| compound | space group | case | experiment | functional | remark | result |
|---|---|---|---|---|---|---|
| Ba1 Ge12 Pd4 | Im3̄, #204 | - | - | r²SCAN | - | formation energy from the elements -0.22 eV atom⁻¹ |
| Pb2O3 | P21/c | - | - | HSE06 | with spin-orbit coupling | energy relative to the most stable decomposition products 35 meV per atom |
| Ca1 Cu4 Sr1 | Imm2, #44 | - | - | PBEsol | - | formation energy from the elements -0.03 eV atom⁻¹ |
| Cs1 N4 Ta1 W1 | P6₃, #173 | - | - | r2SCAN+rVV10 | - | G-modulus 29 GPa; Young modulus 71 GPa |
| BaMn4FeGe2Bi | P4/mmm | - | - | a learned potential, on a structure that the potential relaxed and DFT didn't | - | MLIP-relaxed volume (no DFT relaxation) 19.70 A^3/atom; formation energy from a machine-learning potential on its own relaxed structure without DFT relaxation -0.224 eV atom⁻¹; machine-learned force field energy above the hull of competing phases (MLFF-optimised geometry, not optimised by DFT) 116 meV per atom |
| Cs4 F9 H3 La2 Na2 | Pm3̄m, #221 | - | - | r²SCAN | - | density 4.25 g/cm³; energy relative to the most stable decomposition products 53 meV per atom; atomisation energy per atom 4.11 eV atom⁻¹ |
| Bi6 Gd1 Ge4 In1 Te15 | P3, #143 | - | - | r2SCAN+rVV10 | - | density 7.13 g/cm³; energy relative to the most stable decomposition products 54 meV per atom; atomisation energy per atom 3.12 eV atom⁻¹ |
| Cu1 Mn2 Te6 | Pbca, #61 | - | - | r²SCAN | - | volume 26.6 A^3/atom |
| Ac1 Cs1 O7 Ta2 | P4/mmm, #123 | - | - | r²SCAN | - | net magnetic moment μ 0.00 μ_B/atom |
| 3C-carborundum | F4̄3m, #216 | start: r²SCAN, carriers: holes | - | G0W0 from r2SCAN | - | G0W0 hole effective mass along the lightest direction 0.67 m₀; one-shot GW effective mass of holes in the heaviest direction 0.67 m₀; assured DOS mass m_d* for holes from G₀W₀ 2.66 m₀; hole Fermi-surface complexity factor from one-shot GW 7.9; assured hole Fermi-surface complexity factor N_v*K* at the G₀W₀ level 7.9 |
| Al31 Ir32 Zn1 | R3m, #160 | - | - | r²SCAN | - | density 13.58 g/cm³; energy relative to the most stable decomposition products 53 meV per atom; atomisation energy per atom 6.29 eV atom⁻¹; density of states at the Fermi level 0.18 per eV per atom |
| Si3 Y4 Zr1 | I4/mcm, #140 | - | - | r²SCAN | - | G-modulus 47 GPa; Young modulus 118 GPa |
| La1 S6 Ti2 Y1 | P2₁/m, #11 | - | - | r²SCAN | - | density 4.10 g/cm³; energy relative to the most stable decomposition products 68 meV per atom; atomisation energy per atom 5.50 eV atom⁻¹ |
| O20 S3 Te6 | Pm, #6 | - | - | r2SCAN+D4 | - | E_exfol 34.6 meV/Å²; E_exf (no vdW term) 21.3 meV/Å² |
| Ho2 Ru2 Sc1 Si3 | Amm2, #38 | - | - | r²SCAN | - | G-modulus 73 GPa; Young modulus 183 GPa |
| CuMgTi2O6 | P-1 | - | - | r2SCAN+U | - | volume 10.3 A^3/atom |
| Cs1 Fe1 Ni3 O8 | R3̄m, #166 | - | - | r2SCAN+U | - | maximum atomic magnetic moment μ_max 3.96 μB; J_s 0.00 T; E(lowest non-FM order) − E(FM) -10 meV per magnetic atom |
| BeWN2 | P63mc | interstitial H | - | the study of a defect (r2SCAN, against HSE06's band edges) | - | defect formation energy at mid-gap under the most favorable growth conditions 2.85 eV |
| (0001) C2 Nb3 Sn2 surface | R3̄m, #166 | - | - | the study of adsorption in HSE06+D4 (starting from r2SCAN's structures) | - | HSE06-D4 adsorption energy of CO -0.14 eV |
| Ba3 O4 | I4mm, #107 | - | - | r²SCAN | - | density 5.64 g/cm³; atomisation energy per atom 4.94 eV atom⁻¹ |
| Ba3AuO4 | I4/mmm | (100) surface | - | r2SCAN+rVV10 | - | E_surf 0.85 J/m² |
| (101̄0) Hf1 Sc1 surface | P6̄m2, #187 | - | - | r²SCAN | - | E_surf 1.65 J/m² |
| Nb1 Ni2 Te2 | Pnma, #62 | - | - | r2SCAN+rVV10 | - | net magnetic moment μ 0.00 μ_B/atom |
| Ag12 As3 Se16 Tc1 | Cm, #8 | - | - | r2SCAN+rVV10 | the magnetic order is undecided | net magnetic moment μ 0.06 μ_B/atom |
| Au1 Ta3 | P4/nmm, #129 | - | Au1 Ta3 (Pm-3n): volume = 17.78 Å³/atom (diffraction) | r²SCAN | - | volume 17.8 A^3/atom |
| Al2 Na3 O12 P3 | Ia3̄d, #230 | - | - | HSE06 | - | calculated minimum direct energy gap 7.61 eV |
| Sb1 Te4 Ti1 | Cm, #8 | - | - | r2SCAN+D4 | - | calculated band-gap energy 0.20 eV |
| (110) Ni4 Sc1 Si1 surface | Cmmm, #65 | - | - | RPBE | - | DFT (RPBE) adsorption energy for N* -1.15 eV |
| Bi1 O3 Rb1 | Fd3̄m, #227 | - | - | r²SCAN | - | B_0 92 GPa |
| Hf5Sn2B8 | P-3m1 | - | - | r²SCAN | - | net magnetic moment μ 0.00 μ_B/atom |
| Ag1 F6 Sn1 | P1̄, #2 | - | - | r2SCAN+rVV10 | - | B_0 35 GPa |
| cubic RbCdF3 | Pm-3m | - | shear modulus = 25.7 GPa | r²SCAN | - | G-modulus 26 GPa; Young modulus 70 GPa |